4H-ZnS (P63mc): calculated and measured properties

Lattice constant c. Calculations give 12.4 Å with PBEsol, 12.54 Å with HSE06, 12.28 Å with LDA, 12.6 Å with PBE and 12.47 Å with r2SCAN. Experiment gives 12.48 Å (4H), 12.46 Å (4H) and 12.45 Å (4H).

Volume. Calculations give 19.24 Å³/atom with PBEsol, 19.31 Å³/atom with vdW-DF3-opt1, 19.56 Å³/atom with vdW-DF3-opt2, 19.51 Å³/atom with MACE-MPA-0+D3(BJ) (machine-learned potential), 19.28 Å³/atom with PET-MAD-S 1.6+D3(BJ) (machine-learned potential), 19.16 Å³/atom with AM05, 19.97 Å³/atom with HSE06, 20.25 Å³/atom with SevenNet-l3i5 (machine-learned potential), 19.56 Å³/atom with r2SCAN, 20.51 Å³/atom with BEEF-vdW, 20.19 Å³/atom with PBE, 18.71 Å³/atom with LDA, 19.28 Å³/atom with r²SCAN+D3(BJ) and 19.35 Å³/atom with r²SCAN+D4. Measurements give 19.81 Å³/atom (4-layer polytype, diffraction).

Band gap. Calculations give 2.40 eV with revPBE+D3(BJ), 3.80 eV with mBJ, 3.73 eV with B3LYP, 2.05 eV with PBE, 2.12 eV with PBEsol, 4.05 eV with an optimally tuned hybrid with spin-orbit coupling, 2.76 eV with r2SCAN, 3.37 eV with MGGAC, 1.99 eV with optB88-vdW, 2.30 eV with LDA+U, 2.19 eV with revTPSS, 2.00 eV with LDA, 3.99 eV with PBE0 and 3.94 eV with GW (G₀W₀@HSE06). Measurements give 3.85 eV (4H).